Simulation summary

Calculations on IrAgCu₂Al₄ [P3m1, No. 156] with DFT-PBEsol yield an elastic stiffness constant C33 of 243.9 GPa, an elastic stiffness constant C44 of 50.44 GPa, a ν_VRH of 0.336, a polycrystalline longitudinal elastic wave velocity v_l of 5.222 km/s, a transverse elastic wave velocity in the polycrystal of 2.596 km/s and a Debye temperature (elastic) of 352.9 K. With DD-r2SCANH, we obtain for ordered Mg₀.₈₇₅Zn₀.₁₂₅O [Pmmm, No. 47] a calculated energy band gap of 7.47 eV. With hybrid DFT (HSE06), we obtain for Nb₂Ru₆B [Fm-3m, No. 225] a frequency of the lowest Γ-point optical mode (negative values denote imaginary frequencies) of 115.8 1/cm. Calculations on Sc3Zn4Si2 [P-62m] with DFT (LDA) yield a calculated energy band gap of 0.00 eV. Calculations on Zn₆SSe₄Te [P3m1, No. 156] with vdW-DF-C09 yield a V/N of 22.8 A^3/atom. Calculations on ordered In₀.₅Al₀.₅S [Ima2, No. 46] with r2SCAN+D3(BJ) yield a low-frequency dielectric constant of 23.3. Calculations on GaAl₅SbAs₅ [P3m1, No. 156] (-4.5% biaxial strain in the (0001) plane) with evGW0@r2SCAN yield a calculated smallest direct gap of 1.526 eV. With RS-DDH, we obtain for MgZn₂O₃ [I-4m2, No. 119] (+2% biaxial strain in the (001) plane) a calculated energy band gap of 3.70 eV. Experiment gives MgZn2O3 (alloy, P63mc) a band gap of 3.99 eV (film, optical transmission). Calculations on Zr₆Nb [R-3, No. 148] with HSEsol yield a V/N of 21.8 A^3/atom. With DFT-PBEsol, we obtain for Cs₂SrMnBr₆ [P-3m1, No. 164] a formation energy from the elements of -1.72 eV/atom. With DFT-PBEsol, we obtain for HfPdCuGa₂ [I-4m2, No. 119] (on the lattice of HfPdCuSi2) a frequency of the lowest Γ-point optical mode (negative values denote imaginary frequencies) of 105.8 1/cm. Calculations on LiZrRuAs [F-43m, No. 216] with DFT (r2SCAN) yield an electron effective mass m* of 0.38 mₑ.